MgCdSTe (R3m), In substituting for Cd, 1 in 7 / DFT-PBEsol / lattice parameter a: 4.342 angstrom / lattice constant c: 21.09 angstrom / ⟨d$_{NN}$⟩ (dopant site, 4-fold coordination): 2.692 angstrom / atomic volume change ΔΩ/Ω$_0$: 1.243 %
W2S3Se (P3m1) / rev-vdW-DF2 / lattice parameter a: 3.202 angstrom / lattice constant c: 12.58 angstrom
Mo$_2$SSe$_2$Te (P3m1) / PBE+D3(BJ) / lattice parameter a: 3.296 angstrom / lattice constant c: 12.77 angstrom
ZrTiN$_2$Cl$_2$ (P2/m) / PBE+D3(BJ) / lattice parameter a: 6.026 angstrom / unit-cell parameter b: 3.490 angstrom / lattice constant c: 9.306 angstrom / mass per unit volume: 4.138 g/cm3 / mean distance to the closest neighbouring atom: 2.229 angstrom / interaxial angle β in the conventional cell: 102.5 deg
HfZrAs3Se (Cmm2), P substituting for As (5-fold site), under +3% of biaxial strain in the (110) plane (on the ordered crystal's own axes), 1 in 12 / DFT (LDA) / lattice parameter a: 5.185 angstrom / unit-cell parameter b: 5.436 angstrom / lattice constant c: 8.144 angstrom / ⟨d$_{NN}$⟩ (dopant site, 5-fold coordination): 2.801 angstrom / atomic volume change ΔΩ/Ω$_0$: -0.304 %
GaTi (R-3m) / DFT (r2SCAN) / lattice parameter a: 4.456 angstrom / lattice constant c: 5.460 angstrom / mass per unit volume: 6.239 g/cm3 / mean distance to the closest neighbouring atom: 2.729 angstrom / mean separation ⟨d⟩ between gallium and its 8 closest neighbors: 2.729 angstrom
InGa3AlSb5 (Cm), Si substituting for Sb (next to 1 Ga and 3 In), 1 in 15 / DFT-PBE / lattice parameter a: 7.682 angstrom / unit-cell parameter b: 4.441 angstrom / lattice constant c: 18.22 angstrom / ⟨d$_{NN}$⟩ (dopant site, 4-fold coordination): 2.540 angstrom / atomic volume change ΔΩ/Ω$_0$: -2.115 %
GaAs (Cmc2$_1$), under +1% of biaxial strain in the (10-10) plane / DFT-PBEsol / lattice parameter a: 4.028 angstrom / unit-cell parameter b: 6.869 angstrom / lattice constant c: 6.640 angstrom
ScTaO$_4$ (Cmmm), under -3% of biaxial strain in the (100) plane ({110} on the underlying tetragonal axes) / DFT-PBEsol / lattice parameter a: 6.646 angstrom / unit-cell parameter b: 6.728 angstrom / lattice constant c: 3.019 angstrom
ordered Sn$_{0.5}$Ge$_{0.5}$O$_2$ (I4$_1$/a) / DFT (r2SCAN) / lattice parameter a: 4.816 angstrom / lattice constant c: 10.75 angstrom / mass per unit volume: 6.801 g/cm3 / mean distance to the closest neighbouring atom: 1.831 angstrom / minimum nearest-neighbour distance: 1.780 angstrom
Si$_4$C$_3$Ge (Amm2) / DFT (r2SCAN) / lattice parameter a: 3.207 angstrom / unit-cell parameter b: 6.663 angstrom / lattice constant c: 9.443 angstrom
LiAl, (110) thin film, about 11 Å thick / DFT-PBE / lattice parameter a: 4.501 angstrom / unit-cell parameter b: 6.366 angstrom / mean distance to the closest neighbouring atom: 2.722 angstrom / z$_{max}$ − z$_{min}$ of the atomic positions: 9.330 angstrom
Ta$_3$CN$_2$ (R32) / DFT-PBE / lattice parameter a: 5.171 angstrom / lattice constant c: 8.658 angstrom
B1 PbS / DFT-PBE / lattice parameter a: 6.008 angstrom; vs experimental value: a = 5.931 Å
ordered Si$_{0.5}$Ge$_{0.5}$ (P2$_1$/m), As at the Ge position (next to 3 Ge and 1 Si), under +2% of biaxial strain in the (001) plane ({110} on the underlying cubic axes), 1 in 16 / DFT-PBEsol / lattice parameter a: 5.644 angstrom / unit-cell parameter b: 4.002 angstrom / lattice constant c: 7.756 angstrom / ⟨d$_{NN}$⟩ (dopant site, 4-fold coordination): 2.497 angstrom / atomic volume change ΔΩ/Ω$_0$: -0.208 %
GaAl$_4$As$_4$Sb (R3m) / DFT-PBEsol / lattice parameter a: 4.076 angstrom / lattice constant c: 49.92 angstrom
Ga$_2$AlP$_3$ (Imm2), S at the P position (next to 1 Al and 3 Ga), 6.67% S / DFT (r2SCAN) / lattice parameter a: 3.863 angstrom / unit-cell parameter b: 11.60 angstrom / lattice constant c: 5.432 angstrom / ⟨d$_{NN}$⟩ (dopant site, 4-fold coordination): 2.446 angstrom / atomic volume change ΔΩ/Ω$_0$: -0.211 %
ordered In$_{0.5}$Ga$_{0.5}$Se (P-3m1), under -1.2% of biaxial strain in the (0001) plane / PBE+D3(BJ) / lattice parameter a: 3.847 angstrom / lattice constant c: 16.58 angstrom
orthorhombic InS (Pnnm) / DFT-PBEsol / lattice parameter a: 4.369 angstrom / unit-cell parameter b: 10.66 angstrom / lattice constant c: 3.941 angstrom; vs experimental value: a = 4.443, b = 10.642, c = 3.94 Å (diffraction, on the paper's own axes)
SnMgTiTe4, sheet / DFT-PBE / lattice parameter a: 4.110 angstrom / z$_{max}$ − z$_{min}$ of the atomic positions: 11.09 angstrom
TiMoS3Se (P3m1), Sb substituting for S (site 3 of 3), 1 in 12 / PBE+D3(BJ) / lattice parameter a: 3.232 angstrom / lattice constant c: 12.42 angstrom / ⟨d$_{NN}$⟩ (dopant site, 3-fold coordination): 2.925 angstrom / atomic volume change ΔΩ/Ω$_0$: 2.534 %
ordered HfSe$_{1.5}$Te$_{0.5}$ (P3m1) / PBE+D3(BJ) / lattice parameter a: 3.742 angstrom / lattice constant c: 12.50 angstrom
TaMoS$_2$Se$_2$ (P3m1), P at the S position (next to 3 Ta), 1 in 8 / PBE+D3(BJ) / lattice parameter a: 3.292 angstrom / lattice constant c: 12.28 angstrom / ⟨d$_{NN}$⟩ (dopant site, 3-fold coordination): 2.444 angstrom / atomic volume change ΔΩ/Ω$_0$: -0.117 %
ordered Sc$_{0.5}$Al$_{0.5}$N (P3m1), Si at the Al position, 11.1% Si / DFT-PBE / lattice parameter a: 3.313 angstrom / lattice constant c: 5.283 angstrom / ⟨d$_{NN}$⟩ (dopant site, 4-fold coordination): 1.825 angstrom / atomic volume change ΔΩ/Ω$_0$: -0.230 %